We ran DFT (PBEsol) on ordered Mg0.4Cd0.6S0.6Te0.4 (space group R3m) and found that its heat of formation is -0.73 eV per atom. We ran TPSS on Ga2NSb (space group P3m1) (at 15 GPa) and found that its V/N is 15.9 Å3/atom. We ran DFT (PBEsol) on Ni2Co3Pd2 (space group C2/m) and found that its electronic DOS in a window of about ±0.2 eV centered on the Fermi energy is 1.061 states/eV per atom, its spin polarization around the Fermi energy is -74.68 % and its largest local spin magnetic moment μ_spin is 1.850 μ_B. We ran PET-OMAD-S (machine-learned potential) on Au2InBi3 (space group P4/mmm) and found that its bulk modulus is 66 GPa. We ran r2SCAN meta-GGA on hexagonal MnFeGe and found that its length of lattice vector a is 4.182 angstrom, its c-axis lattice parameter is 5.275 angstrom, its ρ is 7.622 g/cm3 and its mean NN distance is 2.489 angstrom. In experiments on it, a = 4.104, c = 5.223 Å (MnGeNi type, hexagonal). We ran PET-OMAD-S+D3(BJ) (machine-learned potential) on CH3N3O2S (space group P-1) and found that its V/N is 11.0 Å3/atom. Measurements on it find a volume of 11.45 Å³/atom (120 K, diffraction). We ran r2SCAN meta-GGA on Mg2LuBiO6 (space group R3) and found that its bulk modulus is 141 GPa. When HfTi2Cr2N5 (space group R3m) (+0.8% biaxial strain in the (0001) plane) is calculated with HSE06 hybrid DFT, the calculated bandgap is 0.00 eV. We ran r2SCAN meta-GGA on Rb5RhTeO2 (space group P4/mmm) (on the lattice of Rb5RhSeO2) and found that its mean NN distance is 2.601 angstrom and its mean Te-site bond distance (CN = 12) is 3.836 angstrom. We ran r2SCAN meta-GGA on Ca3PdCu (space group P21/m) and found that its heat of formation is -0.35 eV per atom. We ran PET-MAD-S 1.6 (machine-learned potential) on HfCdMg2 (space group P4/mmm) and found that its heat of formation is 0.04 eV per atom. We ran PET-OMat-S (machine-learned potential) on Hf2TiIrO8 (space group C2/m) and found that its V/N is 11.9 Å3/atom. When BaZn2Si (space group P63/mmc) is calculated with DFT (PBEsol), the heat of formation is -0.18 eV per atom. When YSeCl (space group Pmmn) is calculated with MS1, the median optical transition energy is 6.794 eV. When Ti3TaAl2N2 (space group P-3m1) is calculated with DFT (PBEsol), the electronic DOS in a window of about ±0.4 eV centered on the Fermi energy is 0.393 states/eV per atom. When C10H4P2S2 (space group P21/c) is calculated with r²SCAN+D3(BJ), the orientationally averaged effective hole mass (harmonic average) is 1.449 m_e.